YbPt3B2 (space group No. 191) by DFT-LDA => computed energy gap 0.00 eV
Cu2SnS2Te (space group No. 44) by r2SCAN0 => computed energy gap 1.56 eV
Se2I (space group No. 12) by HSEsol => computed energy gap 0.81 eV
ScBi3V2O9 (space group C2/m) by HISS (remark: doubtful: the run may have ended in a false, metastable or unconverged electronic or spin state) => computed energy gap 0.00 eV
PbSnO3 (space group C2/m) by DFT-LDA (remark: doubtful: the k-points may have missed a band edge, or a crossing of bands) => computed energy gap 1.88 eV [measured: PbSnO3 (Fd-3m): band gap = 2.8 eV (powder, UV-vis diffuse reflectance)]
CaGe2P2 (space group R-3m), +0.8% biaxial strain in the (0001) plane by HSE06 hybrid DFT => computed energy gap 0.00 eV
CH7P7O4 (space group No. 7), +1% biaxial strain in the (100) plane by r2SCAN+D3(BJ) => computed energy gap 1.32 eV
Ga2Al6N4Sb3As (space group No. 8), +4.5% uniaxial strain along [010] by HSE06 hybrid DFT => computed energy gap 0.00 eV